First-principles data

We ran DFT (PBEsol) on orthorhombic AgCs2Cl (space group Cmcm, no. 63) and found that its lowest optical phonon frequency at Γ (imaginary shown as negative) is 16.85 cm⁻¹. When monoclinic ordered GeSSe0.5Te0.5 (space group Pm, no. 6) (+1.5% biaxial strain in the (100) plane) is calculated with vdW-DF3-opt2, the electronic DOS in a window of about ±0.2 eV centered on the Fermi energy is 0.281 states/eV per atom. We ran r2SCAN meta-GGA on orthorhombic Al2Sc2B3N7 (space group Imm2, no. 44) (on the lattice of Ga2Al2B3N7) (remark: doubtful) and found that its mh* (harmonic average over directions) is 1.747 m_e. When cubic Fe4MnTi (space group F-43m, no. 216) is calculated with MS0 (remark: doubtful), the electronic DOS in a window of about ±0.2 eV centered on the Fermi energy is 0.531 states/eV per atom, the electron spin polarization in an energy window around EF is 10.24 % and the maximum local spin moment is 3.614 Bohr magnetons. When tetragonal ScK2H5 (space group P4/mmm, no. 123) is calculated with HSE06 hybrid DFT, the volume per atom is 19.7 A^3/atom. We ran r2SCAN+D3(BJ) on trigonal ordered SnS1.2Te0.8 (space group P3m1, no. 156) (+0.8% biaxial strain in the (0001) plane) and found that its electronic DOS in a window of about ±0.4 eV centered on the Fermi energy is 0.224 states/eV per atom and its average in-plane normal stress (+ tensile, − compressive) is 0.851 GPa. When W2MoVTe8 (space group P3m1) (+1.5% biaxial strain in the (0001) plane) is calculated with r2SCAN+rVV10, the a is 3.613 Å, the c is 28.10 Å, the crystal density is 8.024 g/cm³, the average nearest-neighbour interatomic distance is 2.732 Å, the shortest Mo–X distance (X in the first shell) is 2.737 Å and the maximum distance from Mo to its first-shell neighbors is 2.739 Å. We ran DFT (PBEsol) on Ca2ZnO2I2 (space group C2/m) and found that its electron effective mass m* is 0.32 m_e. When orthorhombic LiSb3O4Br2 (space group Amm2, no. 38) (on the lattice of LiSb3O4Cl2) is calculated with SevenNet-l3i5+D3(BJ) (machine-learned potential), the G_VRH is 30.65 GPa, the Hill Young's modulus EH is 81.07 GPa, the Hill-averaged Poisson ratio is 0.323, the longitudinal acoustic velocity (polycrystalline average) is 4.368 km/s, the transverse acoustic velocity vT in polycrystalline form is 2.236 km/s and the Debye temperature derived from elastic moduli is 295.0 K. When CaCo2Ga2 (space group I4/mmm) (on the lattice of CaCo2Si2) is calculated with HSE06 hybrid DFT, the bulk elastic modulus is 146 GPa. We ran r2SCAN meta-GGA on SrCu3InTe4 (space group Ama2) and found that its mh* (harmonic average over directions) is 0.247 m_e. When tetragonal Al4Co5 (space group I4/mmm, no. 139) (-4.5% biaxial strain in the (001) plane, other dimensions held) is calculated with DFT (PBEsol), the average nearest-neighbour interatomic distance is 2.302 Å, the shortest Al–X distance (X in the first shell) is 2.227 Å and the maximum distance from Al to its first-shell neighbors is 2.435 Å. When orthorhombic PdCo3Pt (space group Imm2, no. 44) (on the lattice of FeCo3Pd) is calculated with HISS, the electronic DOS in a window of about ±0.2 eV centered on the Fermi energy is 0.272 states/eV per atom, the electron spin polarization in an energy window around EF is -30.72 % and the maximum local spin moment is 2.317 Bohr magnetons. We ran HSE06 hybrid DFT on rhombohedral Bi2CaGeO6 (space group R3, no. 146) (on the lattice of CaBi2NbO6) and found that its theoretical min. direct gap is 3.768 eV and its median optical transition energy is 7.065 eV. When tetragonal TlPd2Pt (space group P4/mmm, no. 123) is calculated with DFT (PBEsol), the bulk elastic modulus is 181 GPa. We ran r2SCAN meta-GGA on PdPt2NiGe2 (space group P3m1) and found that its a is 4.009 Å, its c is 6.500 Å, its crystal density is 12.86 g/cm³, its average nearest-neighbour interatomic distance is 2.453 Å, its shortest Ni–X distance (X in the first shell) is 2.387 Å and its maximum distance from Ni to its first-shell neighbors is 2.768 Å. When a free-standing 2D crystal of As5P is calculated with WC, the theoretical VBM–CBM gap is 0.26 eV. When tetragonal Mg4RbSb3 (space group P4/mmm, no. 123) is calculated with r2SCAN meta-GGA, the volume per atom is 31.3 A^3/atom. When monoclinic Na4Cd4P2BiSb (space group Pm, no. 6) (+2.25% shear strain between [100] and [010]) is calculated with r2SCAN meta-GGA, the elastic strain energy is 0.734 meV per atom and the shear stress component is 0.447 GPa. When tetragonal LaKCl4 (space group P4/mmm, no. 123) is calculated with BEEF-vdW, the G_VRH is 12.71 GPa, the Hill Young's modulus EH is 33.13 GPa, the elastic modulus C11 is 54.49 GPa, the elastic modulus C12 is 29.67 GPa and the elastic modulus C13 is 12.70 GPa. When monoclinic C20H14N2S6 (space group P2_1/c, no. 14) (at 1.5 GPa) is calculated with rVV10, the volume per atom is 10.7 A^3/atom. When C20H14N2S6 (P21/c) at ambient pressure is measured, the volume is 12.11 Å³/atom (271 K, diffraction). When monoclinic Pd3Cu2AuPt2 (space group C2/m, no. 12) (+3.6% uniaxial strain along [010], other dimensions held) is calculated with r2SCAN meta-GGA, the electronic DOS in a window of about ±0.2 eV centered on the Fermi energy is 0.767 states/eV per atom, the elastic strain energy is 12.87 meV per atom and the uniaxial stress σ (positive in tension) is 7.764 GPa. When triclinic C18H4I4N4S4 (space group P-1, no. 2) is calculated with r2SCAN+D4+SOC (remark: doubtful: it includes the strain energy of another functional's geometry), the enthalpy of formation is 0.13 eV/atom. When tetragonal SnGaMn (space group I4/mmm, no. 139) (spins ferromagnetic) is calculated with DFT (PBEsol), the volume per atom is 16.9 A^3/atom.